- B2NSb [P-6m2]: optB88-vdW formation enthalpy 1.55 eV atom⁻¹
- Nb-W-Mo compound NbWMo6 [Pmmm], +1.2% strain applied along the [100] axis: MACE-MPA-0 (machine-learned potential) cell volume per atom 16.1 Å3/atom
- MnPt2CoB2 (manganese platinum cobalt boride) [Cm], +2.4% (001) biaxial strain: SevenNet-l3i5 (machine-learned potential) cell volume per atom 11.3 Å3/atom
- CoPt [P63/mmc]: r2SCAN meta-GGA cell volume per atom 13.4 Å3/atom [experimental value: CoPt (P4/mmm): volume = 13.34 Å³/atom (diffraction)]
- fluorite-type CuAl2, P = 10 GPa: PBE+D3 (remark: without LO-TO splitting) highest Γ-point phonon frequency 337 cm-1
- ordered GaP0.5Sb0.5 [P3m1], +2% (0001) biaxial strain: BLYP cell volume per atom 28.3 Å3/atom
- SnGeSi12 [R3m], +1.5% (0001) biaxial strain: PET-MAD-S 1.6 (machine-learned potential) cell volume per atom 21.8 Å3/atom
- Mg4As2O9 [P-3], P = 2 GPa: SevenNet-0 (machine-learned potential) cell volume per atom 10.1 Å3/atom
- ordered Sn0.125Si0.375Ge0.5 [Amm2], -1.2% strain applied along the [010] axis: GFN1-xTB (tight binding) cell volume per atom 24.0 Å3/atom
- Au2Pb3O5F2 [I4/mmm]: DFT (PBEsol) (remark: without LO-TO splitting) highest Γ-point phonon frequency 598 cm-1
- ordered NiP0.5As0.5 [Amm2], uniaxial strain ∥ [010]: +4.5%, transverse dimensions constant: DFT (PBEsol) mean nearest-neighbour distance 2.344 Å, minimum first-shell distance around P 2.282 Å, first-shell P bond distance (max.) 2.422 Å
- ordered Ga0.5Al0.5As [Pmn2_1]: HSE06@PBE calculated band-gap energy 1.75 eV
- GeC3O8 [C2], +1.5% (001) biaxial strain: r2SCAN meta-GGA lattice parameter along the a axis 6.008 Å, lattice constant b 5.995 Å, lattice constant c 6.016 Å, ρ_calc 3.627 g/cm^3, mean nearest-neighbour distance 1.403 Å, minimum first-shell distance around C 1.363 Å
- GeHfCSn [R3m], P = 3 GPa: PET-OMat-S (machine-learned potential) cell volume per atom 20.4 Å3/atom
- RbNaS (rubidium sodium sulfide) [P4/nmm]: RPBE calculated min. direct gap 2.330 eV
- dirhodium trisulfide [R-3c], P = 1.5 GPa: r2SCAN meta-GGA cell volume per atom 16.2 Å3/atom [experimental value: Rh2S3 (Pbcn) at ambient pressure: volume = 15.54 Å³/atom (diffraction)]
- nickel(II) chromate [Cmcm]: DFT (PBEsol) ρ_calc 4.365 g/cm^3, mean nearest-neighbour distance 1.703 Å, lattice parameter along the a axis 5.430 Å, lattice constant b 8.086 Å, lattice constant c 6.054 Å, average of the 6 shortest interatomic distances from the Ni site 1.983 Å [experimental value: a = 5.484, b = 8.22, c = 6.127 Å (diffraction, on the paper's own axes)]
- Pb2ZrSnO6 (lead zirconium tin oxide) [Cm]: HSE06 hybrid DFT calculated band-gap energy 3.54 eV
- beta-gallium monotelluride: r²SCAN+D3(BJ) cell volume per atom 30.4 Å3/atom [experimental value: GaTe (C2/m): volume = 29.94 Å³/atom (diffraction)]
- PbK2GeO4 [C2]: r2SCAN meta-GGA CBM effective mass 1.24 m_e
- Ta-Mo compound TaMo2 [I4/mmm]: DFT (PBEsol) cell volume per atom 16.0 Å3/atom
- Au-Cu-Sn compound AuCu2Sn [Amm2], +1% (001) biaxial strain, out-of-plane dimension fixed: DFT (PBE) electronic DOS in a window of about ±0.2 eV centered on the Fermi energy 0.296 states/eV per atom, energy difference ΔE with respect to the unstrained lattice 1.709 meV atom⁻¹, direction-averaged in-plane stress σip (positive for tension) 1.987 GPa
- orthorhombic lanthanum indium oxide [Pnma], -0.75% strain applied along the [010] axis: DFT (PBE) calculated min. direct gap 2.740 eV
- 312 MAX phase Ti3C2Ge, -1% strain applied along the [1-100] axis: PET-OMAD-S (machine-learned potential) energy difference ΔE with respect to the unstrained lattice 1.032 meV atom⁻¹, longitudinal stress in uniaxial tension (+) or compression (−) -2.797 GPa